| formula | space group | case | functional | remark | result | expt. |
|---|---|---|---|---|---|---|
| F | P6₃/m, No. 176 | under an applied pressure of 2 GPa | rVV10 | - | lowest Γ-point phonon frequency excluding acoustic modes (imaginary reported as negative) -83.02 cm-1 | - |
| Ti2Au4Ni2B | I4/mmm | - | DFT (r2SCAN) | - | formation energy per atom -0.03 eV per atom | - |
| TiRuC | Pmn21 | - | BEEF-vdW | - | V/N 12.0 Å³ per atom | - |
| Cs3Ta2BiO9 | P-3m1 | - | DFT (PBEsol) | - | lowest Γ-point phonon frequency excluding acoustic modes (imaginary reported as negative) 40.59 cm-1 | - |
| GeBi₂Te₄ | R3̄m, No. 166 | -3.6% [11̄00] uniaxial strain, lateral dimensions fixed | rVV10 | without LO-TO splitting | highest-frequency Γ mode without LO–TO splitting 147 cm-1 | unstrained GeBi2Te4 (R-3m): highest zone-centre phonon = 152 cm⁻¹ (single crystal, 300 K, Raman scattering) |
| Ir₄GeSi | P4/mmm, No. 123 | - | MACE-MPA-0 (machine-learned potential) | - | lowest Γ-point phonon frequency excluding acoustic modes (imaginary reported as negative) 94.50 cm-1 | - |
| SnCuP₂ | I4̄2d, No. 122 | - | hybrid DFT (HSE06) | without LO-TO splitting | highest-frequency Γ mode without LO–TO splitting 324 cm-1 | - |
| RuTiAs | P6̄2m, No. 189 | - | DFT (PBEsol) | - | lowest Γ-point phonon frequency excluding acoustic modes (imaginary reported as negative) -54.46 cm-1 | - |
| BeNaSb | P6̄m2, No. 187 | - | AFQMC | - | E_coh 2.759 eV per atom | - |
| ZnGa2SeSTe2 | P1 | - | DFT (PBEsol) | - | formation energy per atom -0.49 eV per atom | - |
| GeSi₄C₅ | Imm2, No. 44 | - | PET-OMAD-S (machine-learned potential) | without LO-TO splitting | highest-frequency Γ mode without LO–TO splitting 866 cm-1 | - |
| TiAg₂MgSe₄ | I4̄, No. 82 | strained +2.25% in shear between [110] and [001] | DFT (PBEsol) | - | lowest Γ-point phonon frequency excluding acoustic modes (imaginary reported as negative) 22.85 cm-1; ⟨ε_∞⟩ 8.855; orientationally averaged refractive index in the long-wavelength limit 2.976 | - |
| Zn₅MgS₆ | P3m1, No. 156 | - | PET-OMat-S (machine-learned potential) | - | average κ_L at 300 K 17.43 W/m·K; phonon thermal conductivity κ_ph in the plane normal to c at 300 K 18.61 W/m·K; c-axis lattice thermal conductivity at 300 K 15.08 W/m·K; average κ_L at 300 K (isotopically pure) 18.18 W/m·K | - |
| Ga₂Na₂OSe₃ | C2, No. 5 | - | DFT (PBEsol) | - | compression modulus 35 GPa | - |
| InTi₃N | Pm3̄m, No. 221 | - | PET-OMAD-S (machine-learned potential) | - | V/N 14.3 Å³ per atom | - |
| GaSc₆N₇ | R3̄, No. 148 | - | PET-OMat-S (machine-learned potential) | - | isotropic shear modulus μ (Hill approximation) 130.2 GPa; Hill-averaged Young's modulus 318.9 GPa; elastic modulus C11 379.6 GPa; elastic modulus C12 106.1 GPa; elastic modulus C13 91.89 GPa; elastic modulus C33 396.5 GPa | - |
| Ga₂Ag₂Sc | I4/mmm, No. 139 | - | WC | - | DOS within ~0.2 eV of E_F 0.660 states/eV per atom | - |
| tetragonal WO₃ | P4/ncc, No. 130 | -1.5% axial strain in the [110] direction | DFT (PBEsol) | - | computed direct band gap 1.181 eV | unstrained WO3 (P21/c): smallest direct gap = 3.5 eV (direct optical gap, photoelectrochemical) |
| HfTiCN | Pmm2, No. 25 | - | TM | - | V/N 11.3 Å³ per atom | - |
| TaRhRuCu | F-43m | - | PET-OMat-S (machine-learned potential) | - | formation energy per atom -0.25 eV per atom | - |
| GaCuNb₄C₂ | P6̄m2, No. 187 | - | DFT (PBEsol) | - | electron-phonon resistivity at 300 K 68.8 μΩ-cm | - |
| TiVN | P4/nmm | - | DFT (r2SCAN) | - | ab-plane electron-phonon resistivity at 300 K 14.32 μΩ-cm; phonon-limited resistivity along the c axis at 300 K 22.13 μΩ-cm; λ_ep 0.339; electronic mean free path at T = 300 K 7.962 nm | - |
| AuAg₂Pd₆Mg₃ | C2/m, No. 12 | (001) in-plane biaxial strain of +1.6% | EAM (force field) | doubtful: it relaxed to a cell whose proportions differ from the given one's by over 8%; without LO-TO splitting | highest-frequency Γ mode without LO–TO splitting 335 cm-1 | - |
| NiSrSiGe₂ | Fmm2, No. 42 | - | DFT (LDA) | doubtful: it includes the strain energy of another functional's geometry | energy relative to the composition-weighted average of SrNiSi₃ and SrNiGe₃ in their I4mm forms 14.59 meV/atom | - |